zirconium mercury nitride (Zr2HgN) (space group P63/mmc, #194) was studied in r²SCAN, where its density equals 9.53 g/cm³, its energy above competing phases equals -35 meV/atom, its cohesive energy equals 5.30 eV/atom and its states at Fermi level equals 0.34 per eV per atom.
LiTlMg2Te3 (space group P3m1) was studied in at 0 K, r2SCAN, where its largest clamped Pockels coefficient r equals 8.22 pm/V, its largest clamped n³r equals 112.6 pm/V and its largest clamped n³r over the permittivity along the field equals 10.98 pm/V.
Within r²SCAN, calcium lead bismuth antimonide (CaPb2Bi2Sb2) (space group R-3m, #166) is found to have a formation energy of -0.37 eV per atom.
KNaCa2B2O6 (space group P-6, #174) was studied in a learned potential, harmonic, on a structure that the potential relaxed and DFT didn't, where its lowest optical phonon at Γ (negative if imaginary) by a learned potential equals 77 cm⁻¹, its highest phonon at Γ without the LO shift by a learned potential equals 1241 cm⁻¹, its lowest phonon among the waves that double the cell (negative if imaginary) by a learned potential equals -29 cm⁻¹, its most imaginary phonon (negative, or 0 if there is none) by a learned potential equals -29 cm⁻¹ and its top of the phonon spectrum by a learned potential equals 1372 cm⁻¹.
Within HSE, lanthanum aluminum tin sulfide (LaAlSnS4) (space group P21, #4) is found to have a computed band gap of 3.01 eV.
bowieite (Rh2S3) was studied in Boltzmann equation in r2SCAN, where its mean lattice thermal conductivity in r2SCAN at 300 K equals 21.3 W/(m K).
Within r²SCAN, cesium copper selenide (CsCu2Se2) (space group Pmm2, #25) is found to have a volume of 33.3 Å³ per atom.
sodium calcium tin antimonide (NaCa3SnSb) (space group Pmn21, #31) was studied in r²SCAN, where its computed band gap equals 0.95 eV.
As measured, ScAs (Fm-3m) has a formation enthalpy of -65.2 kcal/mol (NaCl structure). rock-salt ScAs (space group Fm-3m) was studied in HSE, where its formation energy equals -1.56 eV per atom.
zinc tungsten nitride (Zn3WN4) (space group P63mc, #186) was studied in r²SCAN, where its computed least direct gap equals 3.21 eV.
rubidium platinum phosphide (Rb2PtP2) (space group Cmcm, #63) was studied in r2SCAN+rVV10, where its Fröhlich coupling α of the electrons equals 1.52, its binding of the electrons' large polaron equals 23.2 meV, its Fröhlich coupling α of the holes equals 1.98, its binding of the holes' large polaron equals 33.4 meV, its mean energy of the longitudinal polar phonons equals 15 meV and its static permittivity behind the polarons equals 10.9.
Measurements on Na2ZnBr4 (Pnma) find a volume of 29.81 Å³/atom (diffraction). sodium zinc bromide (Na2ZnBr4) (space group Pmn21, #31) was studied in GGA-PBEsol, where its volume equals 29.9 Å³ per atom.
lutetium rhodium fluoride (LuRhF6) (space group R-3, #148) was studied in r²SCAN, where its highest vibration at Γ, without the longitudinal shift equals 615 cm⁻¹, its frequency of the strongest Raman line equals 615 cm⁻¹, its scattering efficiency of the strongest Raman line above 50 cm⁻¹ equals 104.0 10⁻⁹ per cm and steradian, its scattering efficiency of all the Raman lines above 50 cm⁻¹, longitudinal ones aside equals 216.5 10⁻⁹ per cm and steradian and its share of the strongest Raman line in the area of all above 50 cm⁻¹, longitudinal ones aside equals 48 %.
Within r²SCAN, half-Heusler MgPdSb (space group F-43m, #216) is found to have a phonon-limited resistivity at 300 K along the best direction in r2SCAN of 10.36 μΩ cm, a ratio of the highest to the lowest resistivity by direction in r2SCAN of 1, a phonon-limited resistivity at 77 K by Ziman's formula in r2SCAN of 1.82 μΩ cm, a rise of the phonon-limited resistivity with temperature at 300 K in r2SCAN of 0.355 % per K, a Drude lifetime of the electrons at 300 K in r2SCAN of 12.0 fs and a plasma energy in r2SCAN of 6.28 eV.
Within r2SCAN+rVV10, magnesium gallium telluride (MgGa2Te4) (space group I-42m, #121) is found to have a magnetic moment of 0.00 μB per atom.
Within r²SCAN, strontium cadmium zinc oxide (Sr3CdZn5O9) (space group Cc, #9) is found to have an electronic permittivity of 3.89, a lowest optical vibration at Γ of 32 cm⁻¹, a highest vibration at Γ, with the longitudinal shift of 571 cm⁻¹ and a mean frequency of the polar vibrations of 241 cm⁻¹.
CsHgCl3 (space group Pmm2) was studied in r2SCAN+rVV10, where its energy above competing phases equals 15 meV/atom.
LiGe (space group P2/m) was studied in r²SCAN, where its width of the hyperbolic range of photon energy equals 0.00 eV, its chroma C* equals 3, its lightness L* equals 85, its redness a* equals 0.00, its yellowness b* equals -3 and its least plasma energy over polarisations equals 3.88 eV.
Within GGA-PBEsol, intermetallic AcPdSn (space group Pnma, #62) is found to have a mean linear thermal expansion at 300 K in the full quasi-harmonic approximation by PBEsol of 15.9 10⁻⁶/K and a share of the other modes' expansion at 300 K that stiffening modes cancel, by PBEsol of 0.0 %.
Sc2Fe2Ge2C (space group C2/m) was studied in r²SCAN, where its largest atomic moment equals 2.17 μB, its magnetisation equals 0.00 T, its size of the spin polarisation at Fermi level equals 0.0 % and its lead of parallel spins over the best other order equals -109 meV per magnetic atom.
Within r²SCAN, Ba(IO3)2 (space group Cm, #8) is found to have a volume of 19.7 Å³ per atom.
rubidium tantalum niobium oxide (Rb2TaNbO6) (space group R3m, #160) was studied in r²SCAN, where its volume equals 13.5 Å³ per atom.
Within r²SCAN, rubidium zinc titanium oxide (Rb2ZnTiO4) (space group I-4, #82) is found to have a density of 4.21 g/cm³, an energy above competing phases of 8 meV/atom and a cohesive energy of 4.74 eV/atom.
Within HSE, cesium beryllium indium fluoride (CsBeInF4) (space group Pnma, #62) is found to have a computed least direct gap of 5.14 eV.
calcium rhodium phosphide (CaRh2P2) (space group I4/mmm, #139) was studied in r2SCAN, for the best-conducting or the mean polarisation, where its energy of the lowest plasmon for the best-conducting or the mean polarisation equals 17.16 eV.
Within r2SCAN+rVV10, intermetallic NaAgPb5 (space group P4/mmm, #123) is found to have a density of 9.77 g/cm³, an energy above competing phases of 44 meV/atom, a cohesive energy of 2.87 eV/atom and a states at Fermi level of 0.34 per eV per atom.
Within GGA-PBEsol, intermetallic Li2AuZn (space group F-43m, #216) is found to have a phonon-limited resistivity at 300 K of 9.2 μΩ cm.
Within r²SCAN, InZrS2 (space group P-3m1) is found to have a volume of 23.3 Å³ per atom.
Within r²SCAN, lanthanum ytterbium antimonide (La2Yb2Sb3) (space group I4/mmm, #139) is found to have a density of 7.16 g/cm³, an energy above competing phases of -3 meV/atom, a cohesive energy of 4.11 eV/atom and a states at Fermi level of 0.84 per eV per atom.
Zn2P2Se6 (space group P-31m, #162) was studied in r²SCAN, where its hole mass in the heaviest direction equals 1.64 mₑ, its holes' distance to the next band at their edge equals 0.77 eV, its electrons' least distance to the next band, among the states near their edge equals 0.92 eV, its holes' least distance to the next band, among the states near their edge equals 0.49 eV and its mean hole mass within the layers in r2SCAN equals 0.42 mₑ.
Na2TlSbSe3 (space group P213, #198) was studied in HSE, where its computed band gap equals 2.01 eV.
Within scattering in proportion to the density of states in r2SCAN with spin-orbit coupling, intermetallic TiRuRhIn (space group R-3m, #166) (temperature: 300, doping: 20) is found to have a Seebeck coefficient with 10²⁰ electrons per cm³ at 300 K, with scattering in proportion to the density of states of 28 μV/K and a Seebeck coefficient with 10²⁰ holes per cm³ at 300 K, with scattering in proportion to the density of states of 29 μV/K.